First-principles data

AlSiP3 (Pnma, #62); CAM-B3LYP; calculated widest gap near the Fermi level 3.425 eV; calculated gap between filled and empty levels 3.425 eV
intermetallic Pd5Sn (Cmme, #67), (1 1 0) surface plane, 6.8-Å-thick slab; WC; calculated band gap 0.00 eV
calcium rhodium arsenide CaRh6As4 (P-6m2, #187), neutral missing Rh atom (V_Rh) (4-fold site), supercell size: 33 atoms, reference: pure elements; r²SCAN+D3(BJ)-ATM; formation energy 0.97 eV
intermetallic Pd2CuSn (P4/mmm, #123), neutral Sn on the Pd site (Sn_Pd), supercell size: 32 atoms, reference: pure elements; DFT-HSE06 (remark: doubtful: it includes the strain energy of another functional's geometry); formation energy 2.06 eV
In2SSe2, Te-on-Se substitution (Te_Se) (site 1 of 2) in a sheet, 1/8 substitution; TASK; electron affinity 4.04 eV
tantalum niobium iron boride TaNbFe2B2 (Amm2, #38), neutral missing Nb atom (V_Nb), periodic cell with 30 atoms; v2-sregTM; density of states within about 0.4 eV of the Fermi level 0.446 states/eV per atom; spin polarisation near the Fermi level -12.99 %; net spin moment of the cell 21.09 μB; largest spin moment on one atom 2.538 μB
strontium silver copper germanide SrAgCuGe2 (F222, #22); DFT-HSE06; volume 20.3 Å³/atom
intermetallic Ca5Ga2Al (Fmmm, #69), neutral He in an interstitial position (He_i), supercell size: 32 atoms, reference: pure elements; SevenNet-l3i5 (machine-learned potential); formation energy -0.68 eV
gold tin bismuth antimonide Au3Sn3Bi2Sb (P1, #1); MACE-MPA-0 (machine-learned potential); bulk modulus 48 GPa
barium gold indium antimonide Ba2Au4In3Sb (C222, #21); HSEsol; density of states within about 0.4 eV of the Fermi level 0.447 states/eV per atom
intermetallic Sc4AuAg2In (R-3m, #166), neutral Au on the Sc site (Au_Sc) (14-fold site), periodic cell with 32 atoms; DFT-r2SCAN; density of states within about 0.4 eV of the Fermi level 0.659 states/eV per atom
tungsten molybdenum oxide WMoO6 (Pm, #6), freestanding sheet, 2L; r²SCAN+rVV10 (remark: doubtful); ionization potential 9.19 eV
hafnium nickel silicide HfNi4Si2 (P4_2/mnm, #136), Ga-on-Si substitution (Ga_Si), 1/8 substitution; GAM; substitution energy 1.60 eV
As2Se3 (arsenic triselenide) (C2/m, #12), Co-on-As substitution (Co_As) (3-fold site), 1/12 substitution; r²SCAN+rVV10; calculated widest gap near the Fermi level 0.466 eV; calculated gap between filled and empty levels 0.466 eV [measured: undoped As2Se3 (amorphous): optical gap = 1.76 eV (Tauc plot)]
VPd12Ag3 (P4/mmm), neutral V-on-Ag antisite (site 1 of 2), 32-atom cell; r²SCAN+D3(BJ)-ATM; spin polarisation near the Fermi level 19.21 %; largest spin moment on one atom 1.863 μB
intermetallic Mg4La2NiAu (Amm2, #38); DFT-r2SCAN; lattice constant a 8.177 Å; lattice constant b 4.481 Å; lattice constant c 10.31 Å
As9Se4S2 (P-1, #2); vdW-DF-C09; calculated band gap 0.00 eV
intermetallic CuAl4 (R-3m, #166), (10-11) surface plane, 9.7-Å-thick slab; HISS; calculated band gap 0.00 eV
Zn8S3Se5 (R3m, #160); DFT-HSE06; lattice constant a 3.958 Å; lattice constant c 77.58 Å
HfRh2Ga (P4/mmm), Pd substituting for Rh, 1 in 16; DFT-r2SCAN; lattice constant a 4.184 Å; lattice constant c 3.519 Å; mean distance from the doped site to its 12 nearest neighbours 2.822 Å; change in volume per atom 0.460 %
intermetallic Sr3CaAl8 (P3m1, #156), neutral missing Al atom (V_Al) (site 1 of 4), periodic cell with 36 atoms; DFT-PBEsol; density of states within about 0.4 eV of the Fermi level 0.499 states/eV per atom
NaUO3 (Pnma); DFT-r2SCAN; largest spin moment on one atom 1.086 μB [measured: ordered moment = 0.2 μB (for U, roughly, at a low temperature, by neutron diffraction, on a powder)]
intermetallic V2Pt (Fmmm, #69), (0 0 1) surface plane, 17.6-Å-thick slab; optB88-vdW; density of states within about 0.2 eV of the Fermi level 1.366 states/eV per atom
Sr2OTe (Cmcm), (110) surface, 8.1 Å film; MS-B86bl; electron affinity 1.53 eV